Calculated properties

Sr2ZrRuO6 (C2/m); SevenNet-0 (machine-learned potential) (remark: without LO-TO splitting); ω_max(Γ) 743 cm⁻¹
ZrTiN2 (R-3m), [11-20] axis strained uniaxially by -2.4%; PET-OMAD-S (machine-learned potential); volume per atom 10.4 Å3/atom
ZrSiC2 (P63mc); PET-MAD-S 1.6 (machine-learned potential); K_0 157 GPa
TlScS2 (P63/mmc); RPBE; calculated minimum direct energy gap 1.793 eV
InGa3As4 (Amm2), +4.5% biaxial strain in the (001) plane; PBEsol; minimum optical phonon frequency ω_min at the Γ point (imaginary modes negative) 48.50 cm⁻¹
Sr2TiNbO6 (P4/mmm), +2.4% uniaxial strain along [001], other dimensions held; PBEsol; avg. NN distance r_NN 2.141 Å; shortest Nb nearest-neighbour distance 1.982 Å; maximum first-shell bond length around niobium 2.032 Å
alpha-GeTe (R3m), +1.6% biaxial strain in the (11-20) plane; PET-OMat-S (machine-learned potential) (remark: without LO-TO splitting); ω_max(Γ) 152 cm⁻¹ [measured: unstrained GeTe (rhombohedral, R3m): highest zone-centre phonon 122 cm⁻¹ (A1 mode, Raman)]
ZrTiMo4N6 (P-3m1), under biaxial strain of +2.25% in the (0001) plane; PET-OMAD-S (machine-learned potential); volume per atom 10.4 Å3/atom
cubic SrTiO3 (Pm-3m), +1.5% biaxial strain in the (001) plane, other dimensions held; HSE06; calculated minimum direct energy gap 3.627 eV [measured: unstrained SrTiO3 (Pm-3m): smallest direct gap 3.85 eV (spectroscopic ellipsometry at room temperature)]
KScHf2O6 (Amm2); RPBE; hole effective mass (harmonic mean over directions) 1.843 mₑ
TaNbO5 (I4mm); HSE06@PBE; calculated minimum direct energy gap 3.169 eV
Bi2TiAlO6 (R3); SevenNet-l3i5 (machine-learned potential); minimum optical phonon frequency ω_min at the Γ point (imaginary modes negative) 57.66 cm⁻¹
Cr2MnSbO6 (R3); PBE+U; maximum local spin moment 4.590 Bohr magnetons
ScAlO3 (P63/mmc); MACE-MPA-0+D3(BJ) (machine-learned potential); volume per atom 10.4 Å3/atom [measured: ScAlO3 (Pnma): volume 9.30 Å³/atom (293 K, diffraction)]
Ni4HfZrSi4 (Cmmm), +0.5% uniaxial strain along [010]; PBEsol; maximum first-shell bond length around zirconium 3.049 Å; average transverse strain -0.191 %
AlGaAs2 (P-4m2), lattice parameters set to AlGaP2 values; PBEsol+D3; minimum optical phonon frequency ω_min at the Γ point (imaginary modes negative) 46.52 cm⁻¹
In3GaN4 (P3m1), under biaxial strain of +0.5% in the (0001) plane; PET-OMat-S (machine-learned potential); ΔE vs. the undeformed cell 0.576 meV atom⁻¹; mean in-plane stress σ_∥ (positive = tensile) 1.222 GPa
Cu (Fm-3m); LDA; density of states within about 0.2 eV of the Fermi energy 0.279 states/eV per atom; average Fermi velocity 11.48 10⁵ m/s; isotropic shear modulus μ (Hill approximation) 71.48 GPa; aggregate Young's modulus Y (VRH) 191.7 GPa; C11 247.7 GPa; C12 177.8 GPa [measured: shear modulus 48 GPa (bulk), Young's modulus 129.8 GPa (isotropic), C11 168.4 GPa (single crystal, 300 K, adiabatic), C12 121 GPa (single crystal, 300 K)]
HfIr3Rh3As4 (Amm2), +2% biaxial strain in the (100) plane; PBEsol; density of states within about 0.4 eV of the Fermi energy 0.509 states/eV per atom
MoRu2Al (Fm-3m), at a pressure of 9 GPa; r2SCAN+rVV10; density of states within about 0.2 eV of the Fermi energy 0.832 states/eV per atom; average Fermi velocity 2.688 10⁵ m/s
LiAgClBr (P4/mmm); revTPSS; electron effective mass 0.28 mₑ
WMo2ReS8 (Pmm2); r2SCAN+D3(BJ); volume per atom 17.9 Å3/atom
GeBi2SeTe3, sheet; rev-vdW-DF2; average in-plane Young's modulus Y_2D 67.10 N/m
NaAgGeO3 (Pmm2); PBE; E_f -1.22 eV atom⁻¹
InAlPAs (Pmm2); PBEsol+D3(BJ); electron effective mass 0.10 mₑ
Co2NBr (P-4m2), lattice parameters set to Co2NCl values; PBEsol; avg. NN distance r_NN 1.907 Å; average distance from the Br site to its 4 nearest neighbors 2.369 Å
cubic CaTiO3, at a pressure of 3 GPa; PBE (remark: doubtful); hole effective mass (harmonic mean over directions) 1.137 mₑ
wurtzite AlN (P63mc), under biaxial strain of -1.5% in the (0001) plane; LDA; volume per atom 10.0 Å3/atom [measured: unstrained AlN (P63mc): volume 10.43 Å³/atom (diffraction)]
Cs2CuGaCl6 (Fm-3m); LDA (VWN) (remark: doubtful); density of states within about 0.2 eV of the Fermi energy 0.102 states/eV per atom
LiAlO2 (P41212), -0.8% biaxial strain in the (001) plane; PBEsol; calculated minimum direct energy gap 4.678 eV
Sc2InGaO6 (R3); PBEsol; electron effective mass 0.42 mₑ
SnSiO4 (P21), [100] axis strained uniaxially by +1.2%; mBJ; calculated minimum direct energy gap 4.679 eV